DFT results

[DFT (PBE)] VTaP₂ [Pmm2]: formation energy per atom = -0.85 eV per atom
[DFT (PBE)] ZrTa2Nb2N5 [R3m]: mean atomic volume = 11.0 Å3/atom
[DFT (PBE)] Al₂Nb [Fm3̄m]: mean atomic volume = 20.3 Å3/atom
[PET-MAD-S 1.6 (machine-learned potential)] rhombohedral Sb [R-3m], -0.5% uniaxial strain along [11-20]: ΔE vs. the undeformed cell = 0.123 meV per atom, σ (uniaxial, tension positive) = -0.251 GPa
[PBE+D3(BJ)] ordered GeS₀.₂₅Se₁.₇₅ [C2]: direction-averaged hole mass mh (harmonic mean) = 0.499 m_e
[PET-OMat-S (machine-learned potential)] Sr2FeI6 [Fm-3m]: formation energy per atom = -1.10 eV per atom
[PBE+D3(BJ)] Cd2HgZnS4 [P3m1], +0.8% biaxial strain in the (0001) plane: direction-averaged hole mass mh (harmonic mean) = 0.261 m_e, ΔE vs. the undeformed cell = 0.812 meV per atom, average in-plane stress (tensile positive) = 0.695 GPa
[GFN1-xTB (tight binding)] GeSi5N8 [I-4] (remark: without LO-TO splitting): highest phonon wavenumber at q = 0 (without LO–TO splitting) = 800 cm^-1
[SevenNet-0+D3(BJ) (machine-learned potential)] zinc-blende ZnSe [F-43m]: mean atomic volume = 22.7 Å3/atom; vs experiment: volume 22.55 Å³/atom (diffraction)
[HSE06@PBE] KLi6BiO6 [R-3m], +1.5% uniaxial strain along [1-100], other dimensions held: computed band-gap energy = 2.90 eV
[SevenNet-l3i5 (machine-learned potential)] Mo7CrN8 [P3m1]: mean atomic volume = 10.0 Å3/atom
[PBE+U] BiMn₄B₃O₁₀ [Cm]: mean atomic volume = 11.6 Å3/atom
[DFT (PBEsol)] L12 FeNi₃: unit cell dimension a = 3.487 Å, ρ_calc = 9.086 g/cm3, mean NN distance = 2.465 Å; vs experiment: a = 3.552 Å (ordered Cu3Au type)
[DFT (PBEsol)] NbTi₂C₂N [I4mm], -1.5% uniaxial deformation along [100]: unit cell dimension c = 12.99 Å, ρ_calc = 6.245 g/cm3, mean NN distance = 2.115 Å, shortest bond length from N to its first coordination sphere = 2.103 Å, maximum first-shell bond length around nitrogen = 2.220 Å, mean transverse normal strain = 0.352 %
[SevenNet-l3i5 (machine-learned potential)] SrSnHf2O6 [P4/mmm]: elastic stiffness c44 = 58.31 GPa, ν_VRH = 0.291, longitudinal sound velocity vl (polycrystalline) = 5.928 km s⁻¹, isotropic aggregate VS = 3.221 km s⁻¹, Debye temperature ΘD from the average sound velocity = 441.7 K
[revTPSS] Cu₅Pt [Cmmm]: near-Fermi-level density of states (DOS, window half-width ≈ 0.2 eV) = 0.313 states/eV per atom
[DFT (PBEsol)] CoFe₄Mn₃ [C2/m]: net magnetization = 1.70 μB/atom
[DFT (PBE)] ordered GaP₀.₂₅Sb₀.₇₅ [Amm2]: mean atomic volume = 27.6 Å3/atom
[DFT (PBEsol)] Al₃PAs₂ [P3m1]: minimum optical phonon frequency ω_min at the Γ point (imaginary modes negative) = 65.38 cm^-1, relative permittivity εr (electronic contribution, averaged over directions) = 9.108
[DFT (PBEsol)] SnAgLu [P6̄2m]: computed band-gap energy = 0.00 eV
[optB88-vdW] NiAs-type molybdenum mononitride [P6₃/mmc]: near-Fermi-level density of states (DOS, window half-width ≈ 0.2 eV) = 0.492 states/eV per atom, average electron speed at the Fermi level = 6.663 10⁵ m/s
[DFT (PBEsol)] Cs2Pb2Cl3I3 [Pmm2] (remark: doubtful: it includes the strain energy of another functional's geometry): formation energy per atom = -1.33 eV per atom
[PBE+U] Fe₈Co₃MnO₁₆ [P4̄m2]: maximum local spin moment = 4.480 Bohr magnetons
[SevenNet-0+D3(BJ) (machine-learned potential)] cadmium sulfide (CdS) [P6₃mc], at the lattice parameters of CdSe: elastic stiffness c44 = 15.48 GPa, ν_VRH = 0.257, longitudinal sound velocity vl (polycrystalline) = 3.567 km s⁻¹, isotropic aggregate VS = 2.040 km s⁻¹, Debye temperature ΘD from the average sound velocity = 220.2 K; vs experiment: unstrained CdS (P63mc): transverse speed of sound 1.8 km/s (300 K); unstrained CdS (hexagonal, P63mc): C44 14.9 GPa (single crystal, constant electric field), Poisson's ratio 0.38 (293 K, polycrystal average from single-crystal data); unstrained CdS (wurtzite, P63mc): longitudinal speed of sound 4.24 km/s, Debye temperature 220 K